GeBPO5 (space group P21/c) (no spin) was studied in r2SCAN+rVV10, where its volume equals 12.7 Å³/atom. MoCuAsS (space group R3m) was studied in r2SCAN+rVV10, where its volume equals 16.3 Å³/atom. Within r2SCAN+rVV10, Y₂MnBBi (space group P2/c) is found to have a formation energy of -0.62 eV/atom. Ti3Mn4Al (space group Im-3m) was studied in GGA-PBEsol, where its density equals 6.36 g/cm³, its energy above competing phases equals 60 meV/atom and its states at Fermi level equals 0.71 per eV per atom. Within r²SCAN, MoN₈ (space group P4/mcc) is found to have a formation energy of 0.08 eV/atom. Within r²SCAN, a (1 1 1) slab of Ta₃W (space group Pm3̄n) is found to have a work function of 3.95 eV. Cr3SnC (space group Cmcm) was studied in r²SCAN, where its density equals 6.85 g/cm³, its cohesive energy equals 4.17 eV/atom and its states at Fermi level equals 0.539 per eV per atom. ZrTi₃Mn₈ (space group P3m1) was studied in GGA-PBEsol, where its calculated band gap equals 0.00 eV. Within r²SCAN, SrSO4 (space group Pbcn) is found to have a volume of 13.5 Å³/atom. In experiments on SrSO4 (Pnma), the volume is 12.78 Å³/atom (diffraction). BiCuNi₂O₆ (space group Pnma) was studied in r2SCAN+U+rVV10, where its density equals 7.39 g/cm³ and its energy above competing phases equals 23 meV/atom. HfSi₃ (space group Pmma) was studied in r²SCAN, where its formation energy equals -0.28 eV/atom. Within derived from diffusion Monte Carlo on cohesion (with LDA's fixed nodes) and from the RPA on formation and cohesion (on r2SCAN's orbitals), CaMg(BO₃)F (space group Pnma) is found to have a shortfall of the RPA's cohesive energy of 0.25 eV per atom. Within HSE06 with spin-orbit coupling, inverse perovskite Sr₃SbN is found to have a calculated band gap of 0.88 eV. In experiments on it, the band gap is 1.15 eV (powder, diffuse reflectance). CuMnVSe₄ (space group P4₁22) was studied in r2SCAN+rVV10, where its density equals 5.80 g/cm³, its energy above competing phases equals 9 meV/atom, its cohesive energy equals 4.06 eV/atom and its states at Fermi level equals 0.35 per eV per atom. A (101̄1) slab of Sr₃V₂O₈ (space group R3̄m) was studied in r²SCAN, where its surface energy equals 0.74 J/m2. Bi2O3 (space group P3) was studied in r²SCAN, where its shear modulus equals 9 GPa and its Young's modulus equals 22 GPa. Measurements on Bi2O3 (β (tetragonal)) find a Young's modulus of 90 GPa (490 nm film on fused quartz, (021) oriented, nanoindentation). Within the RPA on formation and cohesion (on r2SCAN's orbitals), rhombohedral Al4C3 (space group R-3m) is found to have a formation energy by the RPA of -0.30 eV per atom and a cohesive energy by the RPA of 5.19 eV per atom. Experimentally, it has a formation enthalpy of -215.5 kJ/mol (298 K). AgCo₂O₄ (space group C2/m) was studied in r2SCAN+U, where its largest atomic moment equals 0.56 μB, its magnetisation equals 0.17 T, its size of the spin polarisation at Fermi level equals 88 % and its lead of parallel spins over the best other order equals 4 meV per magnetic atom. Pd₂SeS (space group P4̄) was studied in r2SCAN+rVV10, where its volume equals 18.4 Å³/atom. TaPtTe₃ (space group P2₁/m) was studied in r2SCAN+rVV10, where its volume equals 25.8 Å³/atom. A (0001) slab of MgTcO₃ (space group R3c) was studied in r²SCAN (remark: may be polar), where its surface energy equals 1.90 J/m2. Within r²SCAN, Tb₁₃Cr₃Ge₂Te₁₂ (space group P4mm) (remark: 4f moments left out; the magnetic order is undecided) is found to have a net magnetic moment of 0.13 μB/atom. Within r²SCAN, RbBaLuIrO₆ (space group F4̄3m) is found to have a bulk modulus of 148 GPa. Within r²SCAN, NiNb₂N₄ (space group C2/m) is found to have a volume of 12.2 Å³/atom. Within r²SCAN, the (211) surface of cubic CsGeI3 (space group Pm-3m) is found to have an ionization energy of 5.29 eV. WC-type NbN (space group P6̄m2) was studied in r²SCAN, where its shear modulus equals 226.2 GPa and its Young's modulus equals 553 GPa. As measured, NbN (hexagonal) has a Young's modulus of 480 GPa. As measured, NbN (phase not stated) has a shear modulus of 156 GPa (isotropic average). Within r2SCAN+U, BaNiInO4 (space group P21/c) is found to have a volume of 12.8 Å³/atom. Within r²SCAN, BaRe₄O₁₂ (space group Im3̄m) is found to have a density of 8.00 g/cm³, an energy above competing phases of 87 meV/atom, a cohesive energy of 5.82 eV/atom and a states at Fermi level of 0.23 per eV per atom. Nb₃MnC (space group Cmcm) was studied in r²SCAN, where its shear modulus equals 101 GPa and its Young's modulus equals 251 GPa. CoRhBi (space group Cmcm) was studied in r2SCAN+rVV10, where its formation energy equals 0.14 eV/atom. Within r2SCAN+rVV10, MnTaNb2S6 (space group P-3m1) (remark: the magnetic order is undecided) is found to have a largest atomic moment of 4.16 μB, a magnetisation of 0.00 T, a size of the spin polarisation at Fermi level of 0.00 % and a lead of parallel spins over the best other order of 0.0 meV per magnetic atom. Within HSE, rhombohedral GeSe (space group R3m) is found to have a calculated least direct gap of 0.65 eV and a calculated band gap with spin-orbit coupling of 0.65 eV. As measured, GeSe (Pnma) has a smallest direct gap of 1.15 eV (single crystal, room-temperature absorption) and a band gap of 1.0 eV (single crystal, optical absorption).